Computed values

We ran PET-MAD-S 1.6 (machine-learned potential) on MgRuGa (I4mm) and found that its volume per atom is 15 Å^3/atom.
When UReB4 (Cmmm) is calculated with PET-OMat-S (machine-learned potential), the volume per atom is 10 Å^3/atom.
We ran r2SCAN on ZnHfN2 (R-3m) and found that its volume per atom is 14 Å^3/atom.
We ran r²SCAN+rVV10 on Mg4In2N (I41/amd) and found that its volume per atom is 18 Å^3/atom.
We ran r2SCAN on La4CoBiSb (Amm2) and found that its volume per atom is 30 Å^3/atom.
When RuRh (P-3m1) is calculated with PBEsol, the volume per atom is 13 Å^3/atom.
We ran HSE06 on ordered CuAl0.5In0.5S2 (C2) and found that its volume per atom is 20 Å^3/atom.
We ran HISS+SOC on ordered Ta2Se1.5S1.5 (Pm) and found that its volume per atom is 19 Å^3/atom.
When TiV (P4/nmm) is calculated with r2SCAN, the volume per atom is 15 Å^3/atom.
We ran r2SCAN on ScAsTe (Pnma) and found that its volume per atom is 23 Å^3/atom.
When LiMnCl3 (R-3) is calculated with PBEsol, the volume per atom is 20 Å^3/atom.
When ordered KSbS0.5TeSe0.5 (P1) is calculated with PBEsol, the volume per atom is 34 Å^3/atom.
When YScAg4 (P-1) is calculated with PET-OMat-S (machine-learned potential), the volume per atom is 20 Å^3/atom.
We ran N12 on LaAuInGa2 (Imm2) and found that its volume per atom is 22 Å^3/atom.
When TiNb2SiGe5 (C2) is calculated with HSE03, the volume per atom is 16 Å^3/atom.
We ran PBEsol on Sr3AsP (P3m1) and found that its volume per atom is 31 Å^3/atom.
We ran PBEsol on Ca3Y3As2PS3 (Cm) and found that its volume per atom is 23 Å^3/atom.
When Ga3N2P (Imm2) is calculated with PBEsol, the volume per atom is 14 Å^3/atom.
When Cs2AgPbBr5Cl (I4mm) is calculated with LDA, the volume per atom is 32 Å^3/atom.
When La3BiO3 (C2/m) is calculated with PBEsol, the volume per atom is 22 Å^3/atom.
We ran PBEsol on Mn4Fe2PtNi3 (P4mm) and found that its volume per atom is 11 Å^3/atom.
We ran SevenNet-l3i5 (machine-learned potential) on RbLi2AcBiSb (C2/m) and found that its volume per atom is 34 Å^3/atom.
We ran PET-OMat-S (machine-learned potential) on D019 WIr3 (P63/mmc) and found that its volume per atom is 15 Å^3/atom. As measured, WIr3 (P63/mmc) has a volume of 14.35 Å³/atom (diffraction).
We ran PET-OMAD-S (machine-learned potential) on IrRh4 (I4/m) and found that its volume per atom is 14 Å^3/atom.
We ran r2SCAN on Al4N2PAs (P3m1) and found that its volume per atom is 15 Å^3/atom.
We ran r2SCAN on TiNbWAl (F-43m) and found that its volume per atom is 16 Å^3/atom.
We ran PBEsol on vacancy-ordered double perovskite rubidium hexachlorozirconate (Fm-3m) and found that its volume per atom is 29 Å^3/atom. As measured, Rb2ZrCl6 (Fm-3m) has a volume of 29.29 Å³/atom (diffraction).
We ran r2SCAN on Y2TaNbO8 (C2) and found that its volume per atom is 12 Å^3/atom.
When MgLaNi2Ga2 (P-3m1) is calculated with PBEsol, the volume per atom is 18 Å^3/atom.
We ran HSE06 on Cs2MgBr4 (I4/mmm) and found that its volume per atom is 38 Å^3/atom.
When RuFeAl2 (Fm-3m) is calculated with PET-OMat-S (machine-learned potential), the volume per atom is 13 Å^3/atom.
When V2W2B3C (Cm) is calculated with PBEsol, the volume per atom is 9 Å^3/atom.